With r²SCAN+rVV10, we obtain for PrNaTe2 (Fd-3m, no. 227) a volume of 33.3 Å³ per atom. When it is measured, the volume is 33.19 Å³/atom (diffraction).
Calculations on Nb3Nd2Si4 (P21/c, no. 14) with r²SCAN yield a bulk modulus of 136 GPa.
Calculations on Mn4NaN4 (I4/m, no. 87) with r²SCAN yield a shear modulus of 52.1 GPa and a Young's modulus of 135 GPa.
Calculations on interstitial N in MgZr3O (Cmcm) with r²SCAN yield a binding energy of one added N atom of 3.15 eV, a volume that one added N atom takes up of 0.2 Å³ and a change of the cell's net moment with one N atom added of 0.00 μB.
With GGA-PBEsol, we obtain for the (017) facet of CuSi (Immm, no. 71) a work function of 4.56 eV.
With r²SCAN, we obtain for Ti4NiS8 (C2/m, no. 12) a largest atomic moment of 0.98 μB, a magnetisation of 0.00 T, a size of the spin polarisation at Fermi level of 0.00 % and a lead of parallel spins over the best other order of -7 meV per magnetic atom.
With HSE, we obtain for In2Cs3I7 (C2/m, no. 12) a calculated least direct gap of 2.45 eV and a calculated band gap with spin-orbit coupling of 2.25 eV.
With r²SCAN, we obtain for B_i in Pt2Ge5 (C2/c, no. 15) a binding energy of one added B atom of -1.54 eV, a volume that one added B atom takes up of 11.9 Å³ and a change of the cell's net moment with one B atom added of 0.00 μB.
Calculations on BaFe2(PO4)2 (P21/c) with r²SCAN+U yield a bulk modulus of 76 GPa.
With r²SCAN, we obtain for the (11-1) facet of V23ZrSc4Ge24 (C2, no. 5) a surface energy of 1.78 J/m².
With r²SCAN, we obtain for the (102) facet of Mg6BaSi2 (P4/mmm, no. 123) a surface energy of 0.73 J/m².
Calculations on V5Te4 (C2/m, no. 12) with r²SCAN+rVV10 yield a magnetic moment of 0.31 μB per atom.
Calculations on Rh5Mg2U (I4/mmm, no. 139) (face: (0 0 1)) with r²SCAN yield a share of the equilibrium shape on {001} of 8 %.
With r²SCAN+rVV10, we obtain for WSr3N4 (C2/c, no. 15) a formation energy of -1.22 eV per atom.
With the study of a defect (r²SCAN, against HSE06's band edges), we obtain for Cd_i in ZnCd3Te4 (I-42m, no. 121) a defect's formation energy in mid-gap, under the growth that favours it of 1.17 eV and an interstitial's formation energy in mid-gap, from its element of 1.17 eV.
Calculations on Hf3SnO8 (P2) with r²SCAN (on a learned potential's structures, which DFT didn't relax again where its forces were small, with any size correction from that potential's own relaxations) yield a migration barrier for interstitial Cu along the easiest path of 0.428 eV.